With DFT-LDA, we obtain for Cd4SSe3 in P4/mmm (remark: doubtful) a density of states within about 0.2 eV of the Fermi level of 0.199 states/eV per atom.
With r²SCANh, we obtain for tetragonal ZrO2 a calculated band gap of 5.5 eV. In the lab, it shows a band gap of 5.8 eV (tetragonal).
With PW91+U, we obtain for cubic BaMoO3 (external pressure of 20 GPa) a density of states within about 0.2 eV of the Fermi level of 0.345 states/eV per atom.
Calculations on rhombohedral ordered AlP0.4As0.6 in R3m, no. 160 with PET-OMat-S (machine-learned potential) yield an elastic constant C44 of 37.56 GPa.
With GGA-PBEsol, we obtain for rock-salt ScN in Fm-3m, no. 225 (+1.5% isotropic strain within the (001) plane) (remark: without LO-TO splitting) a top optical phonon of 334 cm⁻¹. In the lab, ScN (Fm-3m) shows a highest zone-centre phonon of 340.7 cm⁻¹ (film, spectroscopic ellipsometry).
Calculations on Li6NbAsO8 in P2 (+3% uniaxial strain along [010]) with RPBE yield a mean electron mass of 1.50 electron masses.
Calculations on monoclinic Sn2SO5 in C2/m, no. 12 (lattice fixed to that of Pb2SO5) with SCAN yield a hole mass (harmonic mean over directions) of 2.462 m_e.
Calculations on rhombohedral ordered Mg0.5Cd0.5Te in R3m, no. 160 with GLLB-SC yield a hole mass (harmonic mean over directions) of 0.317 m_e.
Calculations on monoclinic Y2Sc2AlN5 in Cm, no. 8 (-3.6% [100] uniaxial strain, lateral dimensions fixed) with GGA-PBEsol (remark: doubtful: the gap is so narrow that the bands may be inverted) yield a mean electron mass of 0.24 electron masses.
Calculations on pyrite-type CdS2 in Pa-3 (+1% uniaxial strain along [111]) with GGA-PBEsol yield a lattice constant a of 6.293 Å, a density of 4.706 g/cm³, a mean distance to the nearest neighbour of 2.278 Å, a shortest distance from Cd to its first shell of neighbours of 2.678 Å, a longest distance from Cd to its first shell of neighbours of 2.687 Å and a mean transverse strain of -0.330 %. Experimentally, unstrained CdS2 (Pa-3) has a = 6.303 Å (powder).
With PET-MAD-S 1.6 (machine-learned potential), we obtain for Sn3Si4Ge7 in R3m a lowest optical phonon at the zone centre (negative if imaginary) of 30.30 cm⁻¹.
With GGA-PBEsol, we obtain for GeSiN2O in Cc (+1.5% biaxial strain in the (010) plane) a lattice constant a of 9.286 Å, a lattice constant b of 5.606 Å, a lattice constant c of 5.066 Å, a density of 3.646 g/cm³, a mean distance to the nearest neighbour of 1.705 Å and a shortest distance from Si to its first shell of neighbours of 1.636 Å.
With DFT-LDA, we obtain for RuIr3GeSi3 in R3 a density of states within about 0.2 eV of the Fermi level of 0.543 states/eV per atom.
Calculations on trigonal ordered Cd0.75Zn0.25Se in P3m1, no. 156 with GGA-PBE (remark: without LO-TO splitting) yield a top optical phonon of 209 cm⁻¹.
With r2SCAN meta-GGA, we obtain for tetragonal BaSe3 in P-42_1m, no. 113 ((001) plane strained biaxially by +2.25%, remaining dimensions unchanged) an energy relative to the unstrained cell of 7.257 meV/atom and a mean in-plane stress, positive in tension of 1.773 GPa.
With GGA-PBEsol, we obtain for GaVO4 in Cmmm a hole mass (harmonic mean over directions) of 1.785 m_e, a shear modulus (Hill average) of 92.20 GPa and a Young's modulus (Hill average) of 239.9 GPa.